Calculated properties

AlIn3N4 (P-43m); GGA-PBE; density ρ: 6.108 g/cm3; nearest-neighbor distance averaged over all atoms: 2.025 angstrom; a: 4.880 angstrom; mean In–neighbor distance (4 nearest neighbors): 2.180 angstrom; mean Al–neighbor distance (4 nearest neighbors): 1.933 angstrom
CaYAgGe (C2/m), (100) surface, 11.0 Å film; rev-vdW-DF2 (remark: doubtful: it includes the strain energy of another functional's geometry); surface formation energy: 0.8 J/m2
Bi3SbSeTe5 (P1, no. 1); PET-OMat-S+D3(BJ) (machine-learned potential); volume: 33 Å^3/atom
sinoite (disilicon dinitride oxide), (010) surface plane, 11.0 Å slab; HSE; electron affinity (EA): 2.9 eV
manganous oxide, (110)-cut slab, ca. 9 Å thick, outermost manganese exchanged for cobalt; GGA-PBEsol; total magnetic moment per atom: 1.9 Bohr magnetons per atom
cubic indium monophosphide (F-43m, no. 216); HSE06@PBE; calculated band gap: 1.1 eV [expt.: band gap 1.41 eV (zincblende, 0 K)]
cadmium monosulfide (P6_3/mmc, no. 194); r²SCAN; volume: 21 Å^3/atom [expt.: CdS (F-43m): volume 24.81 Å³/atom (diffraction)]
Al3Sc5N8 (Cmm2, no. 35); PET-MAD-S 1.6+D3(BJ) (machine-learned potential); formation energy: -1.9 eV/atom
lanthanum orthoantimonate(010) slab (Pbcn, no. 60), 6.5 Å slab; r²SCAN; calculated band gap: 3.5 eV
Ga3PAs2 (Imm2), (100) surface, 7.9 Å film; r²SCAN; electron affinity (EA): 4.0 eV
Zr3Ge3N8 (C2, no. 5), Ga_Ge (site 2 of 2), site fraction 1/6; r²SCAN; substitution energy E_sub: 0.5 eV
CsGeBr2Cl(010) slab (Cm, no. 8), 4.0 Å slab; r²SCAN; calculated band gap: 3.9 eV
TiGeSi(110) slab (F222, no. 22), 6.3 Å slab; DFT-LDA; DOS near EF (about ±0.2 eV): 0.483 states/eV per atom
ReTaS4 (Pm, no. 6); PBE+D3(BJ); hole effective mass (harmonic mean over directions): 0.739 m_0; Voigt–Reuss–Hill shear modulus: 45.15 GPa; Hill Young's modulus EH: 109.3 GPa; polycrystalline Poisson's ratio ν (Hill average): 0.210
niobium(IV) selenide (P6_3/mmc, no. 194); DFT-LDA; DOS near EF (about ±0.2 eV): 0.926 states/eV per atom
CuAgI2 (P-4m2); PET-MAD-S 1.6+D3(BJ) (machine-learned potential); volume: 30 Å^3/atom